Simulation summary

AgCdIn2 [P4/mmm]
functional: DFT-r2SCAN
volume: 22.1 Å³ per atom

NaLiTe6 [P3m1]
functional: r2SCAN+rVV10
volume: 29.3 Å³ per atom

Zn3In2MoO9 [Cmcm]
functional: DFT-HSE06
volume: 11.9 Å³ per atom

Li2MgHfNb2W3O18 [P1]
functional: DFT-r2SCAN
volume: 11.9 Å³ per atom

TaNiGa [F-43m]
functional: DFT-r2SCAN
volume: 15.5 Å³ per atom

ordered PbZr0.75Ti0.25O3 [Pm]
functional: DFT-HSE06
volume: 14.1 Å³ per atom

La7Te8 [P4332]
functional: r2SCAN+rVV10
volume: 35.6 Å³ per atom

Sc4AsSe3 [R-3m]
functional: DFT-r2SCAN
volume: 20.7 Å³ per atom

TiTa4Al3 [I4/mcm]
functional: DFT-r2SCAN
volume: 16.8 Å³ per atom

ZnInGa2 [P42/mnm]
functional: DFT-r2SCAN
volume: 21.5 Å³ per atom

LiMo3O6 [P6322]
functional: DFT-r2SCAN
volume: 11.2 Å³ per atom

Sn2GeOsS4 [P1]
functional: DFT-r2SCAN
volume: 21.6 Å³ per atom

Cs2GeCl2F2 [Pnma]
functional: r2SCAN+rVV10
volume: 29.6 Å³ per atom

TlLaSe2 [R-3m]
functional: r2SCANh
volume: 32.4 Å³ per atom

K2PdTeSe [Imm2]
functional: vdW-DF3-opt2
volume: 29.2 Å³ per atom

ZnSb2 [P41212]
functional: r2SCAN+rVV10
volume: 30.6 Å³ per atom

ZnIn22SnO32 [R3m]
functional: r2SCAN+rVV10
volume: 13.9 Å³ per atom

CuTcO4 [P3121]
functional: r2SCANh
volume: 16.5 Å³ per atom

W3Te4Se2 [C2/c]
functional: DFT-HSE06
volume: 26.2 Å³ per atom

Tl2Mg2O5 [P63/mmc]
functional: DFT-r2SCAN
volume: 14.0 Å³ per atom

AgZnBeAlSe4 [I-4]
functional: DFT-HSE06
volume: 22.1 Å³ per atom

TaSi2 [I4/mmm]
functional: DFT-r2SCAN
volume: 14.5 Å³ per atom
observed: TaSi2 (P6422): volume = 14.47 Å³/atom (diffraction)

tetragonal LiBO2
functional: DFT-HSE06
volume: 7.1 Å³ per atom
observed: LiBO2 (P21/c): volume = 9.26 Å³/atom (diffraction)

NaAgF4 [I4/mcm]
functional: DFT-r2SCAN
volume: 13.2 Å³ per atom
observed: volume = 13.50 Å³/atom (diffraction)

Ta4C3Se2 [P-3m1]
functional: r2SCAN+D4
volume: 14.5 Å³ per atom

AlN [P6cc]
functional: HSEsol
volume: 12.7 Å³ per atom
observed: AlN (P63mc): volume = 10.43 Å³/atom (diffraction)

ScGeAsO6 [P312]
functional: DFT-r2SCAN
volume: 10.3 Å³ per atom

Cs4BiSb3 [P-1]
functional: DFT-r2SCAN
volume: 48.8 Å³ per atom

LiLaAl4Si4 [P-3m1]
functional: DFT-r2SCAN
volume: 20.5 Å³ per atom

Ni2AsS [P-6m2]
functional: DFT-PBEsol
volume: 13.4 Å³ per atom

CsPbBi [C2221]
functional: r2SCANh
volume: 44.4 Å³ per atom

Rb3HgO(PO4) [Cm]
functional: DFT-r2SCAN
volume: 24.2 Å³ per atom